{"compound": "ScAlO3 perovskite", "space_group": "Pnma, no. 62", "method": "r2SCAN0", "ΔH_f [eV atom⁻¹]": -3.66}
{"compound": "fluorite-type CoSi2", "space_group": "Fm-3m", "method": "PBE", "ΔH_f [eV atom⁻¹]": -0.47, "measured": "formation enthalpy = -103 kJ/mol"}
{"compound": "half-Heusler TiPtSn", "space_group": "F-43m", "method": "RPBE", "ΔH_f [eV atom⁻¹]": -0.81}
{"compound": "full-Heusler Pd2HfGa", "method": "B3LYP", "ΔH_f [eV atom⁻¹]": -0.78}
{"compound": "Cs2MgGe3Se8", "space_group": "P212121", "method": "PBEsol", "ΔH_f [eV atom⁻¹]": -0.70}
{"compound": "rhodochrosite (MnCO3)", "space_group": "R-3c", "method": "r²SCAN", "ΔH_f [eV atom⁻¹]": -1.74, "measured": "formation enthalpy = -894.1 kJ/mol (rhodochrosite, 298.15 K)"}
{"compound": "rhombohedral KAl3(SO4)2(OH)6", "space_group": "R-3m, no. 166", "method": "PBEsol", "ΔH_f [eV atom⁻¹]": -1.93, "measured": "formation enthalpy = -5169.7 kJ/mol (298.15 K)"}
{"compound": "MnSn2", "space_group": "I4/mcm", "method": "LDA", "ΔH_f [eV atom⁻¹]": 0.04, "measured": "formation enthalpy = -27.4 kJ/mol (tetragonal, 298 K)"}
{"compound": "MnSiO3 clinopyroxene", "method": "vdW-DF2", "ΔH_f [eV atom⁻¹]": -2.44, "measured": "MnSiO3 (P-1): formation enthalpy = -2.738 eV/atom (298 K)"}
{"compound": "cubic Hf3N4", "space_group": "I-43d", "method": "r2SCAN+rVV10", "ΔH_f [eV atom⁻¹]": -1.88}
{"compound": "C54 TiSi2", "space_group": "Fddd", "method": "revPBE+D3", "ΔH_f [eV atom⁻¹]": -0.78, "measured": "formation enthalpy = -170 kJ/mol (give or take 0.029, by high-temperature calorimetry)"}
{"compound": "ceria (CeO2)", "space_group": "Fm-3m", "method": "rVV10", "ΔH_f [eV atom⁻¹]": -3.67, "measured": "formation enthalpy = -3.7612 eV/atom (cerianite, 298.15 K)"}